compound  space group  case  theory  remark  theoretical VBM–CBM gap [eV]  measured
SrCaCd2P3  Cm  -  B1WC  -  1.24  -
rhombohedral ordered In0.5Ga0.5P  R-3m  (11-20) surface, 6.0-Å-thick slab  WC  doubtful: the gap is so narrow that the bands may be crossed or inverted  0.05  bulk In0.5Ga0.5P (alloy, F-43m): band gap 1.9 eV (295 K)
rhombohedral Ru5Co  R32  -  HSE  -  0.00  -
hexagonal HfAgZn  P-6m2  (11-20) surface, 4.5-Å-thick slab  GGA-PBEsol  -  0.00  -